Simulation summary

With DFT-LDA, we obtain for orthorhombic Hf$_{3}$N$_{2}$Zr in No. 38 ([001] axis strained by +2.4%, remaining dimensions unchanged) a density of states within about 0.2 eV of the Fermi level of 0.450 states/eV per atom.
With DFT (PBE), we obtain for rhombohedral NiSi$_{4}$Zr in No. 166 a density of states within about 0.2 eV of the Fermi level of 0.273 states/eV per atom.
Calculations on trigonal Al$_{8}$S$_{3}$Se$_{5}$ in No. 156 with PBE+D3 yield a hole mass (harmonic mean over directions) of 0.533 m_e.
With DFT (PBEsol), we obtain for rock-salt AgCl (uniaxial [110] strain of -0.75%) (remark: doubtful) a hole mass (harmonic mean over directions) of 0.627 m_e.
With DFT-LDA, we obtain for orthorhombic Al$_{2}$As$_{2}$GaP in No. 44 (same cell size and shape as InAl$_{2}$PAs$_{2}$) a mean electron mass of 0.09 m_e.
Calculations on hexagonal Cs$_{2}$F$_{9}$Mn$_{2}$Rb in No. 194 with PBE+U yield a volume of 19.1 Å³/atom.
With DFT-LDA, we obtain for Mn4Ni3Pd in Im-3m (at 12 GPa) a net moment of 0.00 μB/atom.
With rev-vdW-DF2, we obtain for trigonal SSeZr in No. 164 a lowest optical phonon at the zone centre (negative if imaginary) of 28.33 cm⁻¹.
Calculations on monoclinic As$_{2}$CrKS$_{7}$ in No. 5 (+2.4% isotropic strain within the (001) plane) with SevenNet-0 (machine-learned potential) yield an energy relative to the unstrained cell of 4.041 meV/atom and a mean in-plane stress, positive in tension of 0.975 GPa.
With HSE06 hybrid DFT, we obtain for a sheet of MoSe2 an ionization energy of 5.71 eV.
With r2SCAN meta-GGA, we obtain for monoclinic Ba$_{2}$LaNbO$_{6}$ in No. 12 (+1.5% isotropic strain within the (010) plane) a lattice constant a of 10.69 Å, a lattice constant b of 6.011 Å, a lattice constant c of 6.260 Å, a density of 6.086 g/cm³, a mean distance to the nearest neighbour of 2.197 Å and a shortest distance from La to its first shell of neighbours of 2.387 Å.
With DFT (PBEsol), we obtain for MgZnO2 in P3m1 (-3% uniaxial strain along [0001]) a volume of 11.7 Å³/atom.
With DFT (PBEsol), we obtain for tetragonal rutile O$_{2}$Sn a hole mass (harmonic mean over directions) of 1.383 m_e.
With DFT (PBE), we obtain for ScGaN2 in P4/mmm (-0.5% biaxial strain in the (100) plane) a computed band gap of 0.00 eV.
Calculations on rock-salt BaTe in Fm-3m (+2.4% uniaxial strain along [001]) with DFT (PBEsol) yield an energy relative to the unstrained cell of 5.010 meV/atom and a uniaxial stress, positive in tension of 1.571 GPa.
With r2SCAN meta-GGA, we obtain for cubic In$_{2}$LiPt in No. 225 (remark: without LO-TO splitting) a top optical phonon of 306 cm-1.
Calculations on rhombohedral Al$_{2}$Cu$_{3}$Pt$_{3}$ in No. 166 with r2SCAN meta-GGA yield a computed band gap of 0.00 eV.
Calculations on CoNiSi2 in Pmc21 with PET-OMat-S (machine-learned potential) yield an energy of formation of -0.51 eV/atom.
With DFT (PBEsol), we obtain for trigonal O$_{3}$ScY in No. 156 (same cell size and shape as LaScO$_{3}$) an elastic constant C11 of 169.8 GPa, an elastic constant C12 of 71.91 GPa, an elastic constant C13 of 39.82 GPa, an elastic constant C33 of 70.82 GPa and an elastic constant C44 of 39.60 GPa.
Calculations on monoclinic GeSSe in No. 7 with DFT (PBEsol) yield a volume of 25.1 Å³/atom.
Calculations on tetragonal LiNaSc$_{2}$Te$_{4}$ in No. 123 with DFT (PBEsol) yield an energy of formation of -1.03 eV/atom.
Calculations on tetragonal O$_{5}$RuW in No. 107 (under an applied pressure of 1.5 GPa) with DFT (PBEsol) yield a change in volume of -1.332 %.
Calculations on 2H-BaMnO3 in P63/mmc (+1% biaxial strain in the (10-10) plane) with SevenNet-0 (machine-learned potential) (remark: not the ground state) yield a volume of 14.6 Å³/atom. Experimentally, unstrained BaMnO3 (P63/mmc) has a volume of 13.54 Å³/atom (diffraction).
With DFT (PBEsol), we obtain for ZrMoN2 in P4/mmm (on the lattice of ZrTiN2) a density of states within about 0.2 eV of the Fermi level of 0.632 states/eV per atom and a mean Fermi velocity of 5.244 10⁵ m/s.